When BiNaO₆Sr₃ (space group No. 167) is calculated with PBE, the lattice parameter along the a axis is 10.08 Å, the lattice parameter c is 11.89 Å, the theoretical density is 5.624 g/cc, the mean nearest-neighbour distance is 2.273 Å, the shortest Na–neighbor distance in the first coordination shell is 2.483 Å and the first-shell Na bond distance (max.) is 2.483 Å.
We ran PBEsol on CaCrF₆Li (space group No. 163) (no spin) and found that its lattice parameter along the a axis is 5.072 Å, its lattice parameter c is 9.769 Å, its theoretical density is 3.251 g/cc and its mean nearest-neighbour distance is 1.953 Å. When CaCrF6Li (P-31c) is measured, a = 5.09, c = 9.72 Å (powder X-ray diffraction).
We ran PBE+U on Cu3MnRhO5 (space group P2/m) and found that its lattice parameter along the a axis is 4.228 Å, its unit-cell parameter b is 5.301 Å, its lattice parameter c is 10.65 Å and its conventional unit cell angle β is 100.2 degrees.
When Ag2PbO2 (space group C2/c) is calculated with r2SCAN, the lattice parameter along the a axis is 8.671 Å, the unit-cell parameter b is 8.897 Å, the lattice parameter c is 6.089 Å, the theoretical density is 8.547 g/cc, the mean nearest-neighbour distance is 2.124 Å and the conventional unit cell angle β is 131.2 degrees. Experimentally, it has b = 8.704 Å (crystal structure refinement, on the paper's own axes).
When Al₃As₂Ga₃N₄ (space group No. 156) is calculated with PBEsol, the lattice parameter along the a axis is 3.387 Å, the lattice parameter c is 17.14 Å, the theoretical density is 4.836 g/cc, the mean nearest-neighbour distance is 1.998 Å, the shortest As–neighbor distance in the first coordination shell is 2.317 Å and the first-shell As bond distance (max.) is 2.478 Å.
We ran PBEsol on BaAl2HfO6 (space group R32) (at 6 GPa) and found that its lattice parameter along the a axis is 5.277 Å, its lattice parameter c is 12.89 Å, its theoretical density is 7.465 g/cc, its mean nearest-neighbour distance is 1.969 Å and its average of the 6 shortest interatomic distances from the Al site is 1.915 Å.
We ran PBEsol on O₆Pb₂SnTi (space group No. 99) (at 12 GPa) and found that its lattice parameter along the a axis is 3.922 Å, its lattice parameter c is 7.892 Å, its theoretical density is 9.260 g/cc, its mean nearest-neighbour distance is 2.061 Å, its shortest Sn–neighbor distance in the first coordination shell is 1.977 Å and its first-shell Sn bond distance (max.) is 2.113 Å.
When Sc7InN8 (space group R-3m) is calculated with PBE, the lattice parameter along the a axis is 3.217 Å, the lattice parameter c is 62.76 Å, the theoretical density is 4.796 g/cc, the mean nearest-neighbour distance is 2.265 Å, the shortest In–neighbor distance in the first coordination shell is 2.323 Å and the first-shell In bond distance (max.) is 2.323 Å.
We ran PBE+D3(BJ) on MoWS4 (space group P-6m2) (+1% biaxial strain in the (0001) plane) and found that its lattice parameter along the a axis is 3.182 Å, its lattice parameter c is 12.06 Å, its theoretical density is 6.404 g/cc, its mean nearest-neighbour distance is 2.410 Å, its shortest W–neighbor distance in the first coordination shell is 2.413 Å and its first-shell W bond distance (max.) is 2.413 Å.
We ran PBE on Hf8Ti2FeGe7 (space group P-31m) and found that its lattice parameter along the a axis is 8.172 Å and its lattice parameter c is 5.554 Å.
We ran r2SCAN on Al₁₂CuIr₃ (space group No. 25) (at 10 GPa) and found that its lattice parameter along the a axis is 4.278 Å, its unit-cell parameter b is 7.543 Å, its lattice parameter c is 7.101 Å, its theoretical density is 6.985 g/cc, its mean nearest-neighbour distance is 2.437 Å and its shortest Cu–neighbor distance in the first coordination shell is 2.353 Å.
When plumbous bromide (PbBr₂) (space group No. 64) is calculated with rev-vdW-DF2, the lattice parameter along the a axis is 4.464 Å, the unit-cell parameter b is 7.527 Å, the lattice parameter c is 12.93 Å, the theoretical density is 5.613 g/cc, the mean nearest-neighbour distance is 3.051 Å and the shortest Br–neighbor distance in the first coordination shell is 3.051 Å. When PbBr2 (Pnma) is measured, the density is 6.66 g/cm³ (298 K).